First-principles data

HSE06@PBE gives hafnium dioxide (100) (P4_2/nmc) (5.3 Å thick) an IP of 5.78 eV. optB88-vdW gives the (110) face of titanium platinum silicide TiPtSi (F-43m) (8.3 Å thick) an IP of 4.03 eV. HSE06@PBE predicts that the (001) surface of orthorhombic BaCl2 (Pnma) (14.0 Å film) has an IP of 7.60 eV. Experiment gives KF (Fm-3m) an ionisation energy of 10.44 eV (photoelectric threshold). HSE06@PBE gives the (001) face of carobbiite (potassium fluoride) (8.1 Å thick) an IP of 7.80 eV. When AlAs (F-43m) is measured, the ionisation energy is 6 eV. DFT-PBE gives WZ aluminium arsenide (10-10) (7.0 Å thick) an IP of 5.39 eV. DFT-PBE predicts that the (100) face of indium copper oxide InCu3O2 (P2) (4.6 Å thick) has an IP of 4.42 eV. DFT-PBEsol gives the (010) surface of Ga2InP2As (Imm2) (12.0 Å film) an IP of 5.03 eV. DFT-PBE gives the (010) face of cadmium mercury zinc sulfide CdHg2ZnS4 (Cm) (8.2 Å thick) an IP of 5.84 eV. Measurements on CdF2 (Fm-3m) find an ionisation energy of 11.7 eV (photoemission threshold, Ar-sputtered and annealed surface, UPS). DFT-r2SCAN gives fluorite cadmium difluoride (111) (9.3 Å thick) an IP of 8.61 eV. HSE06@PBE gives a (11-20)-oriented film of yttrium monoaluminate (slab thickness of about 11 Å, indexed in the ordered cell, O atoms nearest the surface replaced with S) an IP of 8.24 eV. HSE06@PBE predicts that the (11-20) surface of CuPt-ordered GaAlAs2 (R3m) (8.1 Å film) has an IP of 5.52 eV. PBE+D3 gives BeSiP2 (11-20) (R3m) (10.8 Å thick) an IP of 5.12 eV. PBE0 predicts that the (100) face of magnesium cobalt oxide MgCoO2 (Pmn2_1) (4.9 Å thick) (remark: not the ground state; doubtful) has an IP of 5.74 eV. MS2 predicts that zirconium titanate (100) (I-4m2) (5.9 Å thick) has an IP of 6.77 eV. HSE06@PBE gives a sheet of ZrSn2S6 (C2/m) (2 layers) an IP of 7.17 eV. PBE+D3 predicts that the (10-10) face of magnesium zinc oxide MgZnO2 (R-3m) (5.3 Å thick) has an IP of 4.86 eV. DFT-PBEsol predicts that the (11-20) face of gold indium telluride AuInTe2 (P3m1) (6.8 Å thick) has an IP of 5.09 eV. DFT-PBE predicts that Si on the As site (site 3 of 3) in a sheet of Ge2AsP (with 11.1% silicon) (remark: doubtful) has an IP of 5.37 eV. DFT-PBEsol predicts that the (110) face of schiavinatoite (BNbO4) (8.9 Å thick) has an IP of 7.88 eV. PBE+D3(BJ) predicts that the (11-20) surface of MgGeN2 (P3m1) (8.1 Å film) has an IP of 4.70 eV. vdW-DF2 predicts that Zn2STe (11-20) (P3m1) (6.1 Å thick) has an IP of 5.70 eV. HSE06@PBE gives a neutral Se-site vacancy in a sheet of Ga2SeS (simulation box of 36 atoms) (remark: doubtful) an IP of 5.74 eV. In experiments on the (110) surface of GaP (F-43m), the ionisation energy is 6.01 eV ((110) face). DFT (LDA) gives gallium monophosphide (110) (7.7 Å thick) an IP of 5.55 eV. DFT (LDA) predicts that a freestanding sheet of B4P3N has an IP of 5.56 eV. DFT-r2SCAN predicts that germanium (101) (I4/mmm) (d_slab = 10.3 Å, hydrogen termination) has an IP of 4.48 eV. DFT (LDA) predicts that a freestanding sheet of BiSbSe3 (R3m) (layer count 1) has an IP of 5.90 eV. HSE06@PBE gives hafnium germanate (100) (Cmmm) (9.8 Å thick) an IP of 8.95 eV. PBE+D3 gives a sheet of BiSb3Se3Te3 (Cm) (2 layers) (remark: doubtful) an IP of 5.53 eV. HSE06@PBE predicts that the (10-10) surface of wurtzite GeC (P63mc) (8.4 Å film, hydrogen-capped) has an IP of 4.97 eV. DFT-PBE gives InAlPAs (11-20) (P3m1) (8.2 Å thick) an IP of 5.37 eV. DFT (LDA) predicts that the (11-20) surface of NaBiS2 (R-3m) (8.0 Å film) has an IP of 4.76 eV. PW91 predicts that Co2SbAsS2 (001) (P2_1) (5.7 Å thick) has an IP of 4.55 eV.